When the (0 1 0) facet of NbTaO5 [P2_1/m, #11] (film 3.8 angstroms in thickness) is calculated with DFT (PBEsol), the calculated band-gap energy is 2.76 eV.

When Y2ScRh3 [P4/mmm] is calculated with DFT (r2SCAN), the calculated band-gap energy is 0.00 eV.

We ran HSE03 on the (110) surface of BaSc4Al5 [P4/mmm] (9.8 Å film) and found that its calculated band-gap energy is 0.00 eV.

When the (1 1 1) facet of RhCa8 [Fm-3m, #225] (film 12.7 angstroms in thickness) is calculated with HISS, the calculated band-gap energy is 0.00 eV.

We ran HISS on the (1 0 0) facet of orthorhombic SnMgN2 (film 5.9 angstroms in thickness) and found that its calculated band-gap energy is 2.01 eV. In the lab, bulk SnMgN2 (alloy, Fm-3m) shows a band gap of 2.3 eV.

We ran DFT (PBEsol) on the (110) surface of Ag7Cu [P4/mmm] (10.1 Å film) and found that its calculated band-gap energy is 0.00 eV.

When Ga2Ag2SSe3 [C2, #5] is calculated with hybrid DFT (HSE06), the calculated band-gap energy is 1.59 eV.

When the (11-20) facet of BiCoTlCl6 [P312, #149] (film 13.4 angstroms in thickness) is calculated with HISS, the calculated band-gap energy is 4.82 eV.

We ran HISS+SOC on Al2InAsSb2 [Imm2, #44] and found that its calculated band-gap energy is 1.64 eV.

We ran hybrid DFT (HSE06) on the (10-10) surface of Sc2Fe3Cu [P63/mmc] (4.2 Å film) and found that its calculated band-gap energy is 0.00 eV.

We ran HSE12s on Zn2Zr3La2 [R3m, #160] and found that its calculated band-gap energy is 0.00 eV.

When a (100) film of Co2Ge (about 7 Å thick, with Ir for the outermost Co) is calculated with hybrid DFT (HSE06), the calculated band-gap energy is 0.00 eV.

When CdMgSc4S8 [F-43m, #216] is calculated with hybrid DFT (HSE06), the calculated band-gap energy is 2.25 eV.

When the (001) surface of Cu2ZrS3 [C2/m] (6.4 Å film) is calculated with hybrid DFT (HSE06), the calculated band-gap energy is 1.43 eV.

We ran HSE12s+SOC on the (1 1 0) facet of W3Nb [Fm-3m, #225] (film 4.5 angstroms in thickness) and found that its calculated band-gap energy is 0.00 eV.

When the (1 0 0) facet of D022 Ni3Ta (film 5.4 angstroms in thickness) is calculated with DFT (r2SCAN), the calculated band-gap energy is 0.00 eV.

We ran DFT (r2SCAN) on the (1 1 1) facet of Cd3Ni [Pm-3m, #221] (film 7.1 angstroms in thickness) and found that its calculated band-gap energy is 0.00 eV.

When the (0 1 0) facet of SnCd2Cs2Te4 [C2/m, #12] (film 4.6 angstroms in thickness) is calculated with hybrid DFT (HSE06), the calculated band-gap energy is 2.08 eV.

We ran HISS on the (10-10) surface of W5Mo3 [R32] (4.1 Å film) and found that its calculated band-gap energy is 0.00 eV.

When the (1 0 0) facet of HgCdOSe [Pca2_1, #29] (film 13.4 angstroms in thickness) is calculated with DFT (LDA), the calculated band-gap energy is 0.22 eV.

When the (1 1 0) facet of NiMgN [P4/mmm, #123] (film 11.0 angstroms in thickness) is calculated with DFT (r2SCAN), the calculated band-gap energy is 0.00 eV.

When the (10-10) facet of FeTaGe [P-62m, #189] (film 21.4 angstroms in thickness) is calculated with hybrid DFT (HSE06), the calculated band-gap energy is 0.00 eV.

When Ir2YO6 [P-31m, #162] is calculated with hybrid DFT (HSE06) (remark: not the ground state), the calculated band-gap energy is 0.36 eV.

We ran DFT (r2SCAN) on Y4SiPTe2 [P2/m, #10] and found that its calculated band-gap energy is 0.00 eV.